[r2SCAN meta-GGA] SnGeSi6 [C2], C2 order: total energy with respect to the I-4-ordered phase = -1.864 meV/atom
[SevenNet-l3i5 (machine-learned potential)] BaRhCoSn2 [P4/nmm] (remark: without LO-TO splitting): top zone-centre optical mode = 191 cm^-1
[r2SCAN+SOC] Sn (elemental tin) [R-3m]: density of states N(E) averaged over approximately E_F ± 0.2 eV = 0.520 states/eV per atom, average Fermi velocity = 12.92 10⁵ m/s
[PBEsol+DMFT] La2Mn3ZnSn4 [P-4m2] (remark: not the ground state): maximum dynamically screened moment of a d shell in the paramagnetic state = 3.431 μ_B, largest instantaneous d-shell moment m_inst = 3.591 μ_B
[HSE06 hybrid DFT] ZrAgZn [P-62m], +1.2% shear strain between [0001] and [1-100]: calculated bandgap = 0.00 eV
[r2SCAN meta-GGA] YAg3Al2 [Cmmm]: density of states N(E) averaged over approximately E_F ± 0.2 eV = 0.380 states/eV per atom
[HSE06 hybrid DFT] Ti4PbSiC2 [P-6m2]: cell volume per atom = 14.0 A^3/atom
[r2SCAN meta-GGA] SnS2 (stannic sulfide), ultrathin sheet, strained +3% along both in-plane axes: E_vac − E_VBM = 7.31 eV
[DFT (PBEsol)] Y2Mn3RuSi4 [P-4m2]: lowest q = 0 optical phonon frequency ν_opt (minus sign if imaginary) = 117.6 cm^-1
[MACE-MPA-0 (machine-learned potential)] VRu5 [Cmmm]: lowest q = 0 optical phonon frequency ν_opt (minus sign if imaginary) = 112.0 cm^-1
[DFT (PBEsol)] SrHg2Ga2 [P4/nmm], +1% biaxial strain parallel to (110): calculated bandgap = 0.00 eV
[DFT (PBEsol)] trirutile-type manganese(II) antimonate (remark: not the ground state): ΔE_f = -1.53 eV per atom
[r2SCAN meta-GGA] MoGa2 [P6222], -1.5% biaxial strain in the (0001) plane: perpendicular strain ε_⊥ along the (0001) normal = 0.480 %
[r2SCAN meta-GGA] Al2Te3 (dialuminum tritelluride) [I41md], +2.4% uniaxial deformation along [110]: strain energy = 1.200 meV/atom, stress along the uniaxial loading direction (positive for tension) = 0.475 GPa
[SevenNet-0 (machine-learned potential)] scheelite-type CaMoO4 [I41/a], -1% biaxial strain in the (001) plane: cell volume per atom = 13.4 A^3/atom; vs expt.: unstrained CaMoO4 (I41/a): volume = 12.98 Å³/atom (diffraction)
[HSEsol] AcCd2BiO6 [R3]: calculated bandgap = 2.17 eV
[vdW-DF] Pb7S3Se3Te [R3m], -2% biaxial strain parallel to (0001): calculated minimum vertical band gap = 0.598 eV
[SevenNet-0 (machine-learned potential)] CaMg2AgSi [I4mm]: ΔE_f = -0.27 eV per atom
[HSE06 hybrid DFT] Ni2GeS4 [Fd-3m], +1.5% biaxial strain parallel to (001) (remark: doubtful: the cells may differ in a second way, such as a distortion that only some of them made, so their differences needn't come from the stated change): calculated bandgap = 0.00 eV
[DFT (PBEsol)] LaPdAl [Pnma]: K_0 = 85 GPa
[PET-OMat-S (machine-learned potential)] Zr3Ru2Cu [Cmmm]: ΔE_f = -0.46 eV per atom
[r2SCAN meta-GGA] In3GaAs4 [R-3m]: density of states N(E) averaged over approximately E_F ± 0.2 eV = 0.487 states/eV per atom
[HLE16] RbMgCrI6 [P312]: largest on-site spin moment = 3.861 μ_B
[DFT (PBEsol)] Sc3InN4 [C2/c], +1.5% biaxial strain in the (001) plane: directional harmonic mean hole mass ⟨1/m_h*⟩⁻¹ = 0.524 mₑ, strain energy = 6.926 meV/atom, half-trace of the in-plane stress tensor (compression negative) = 6.503 GPa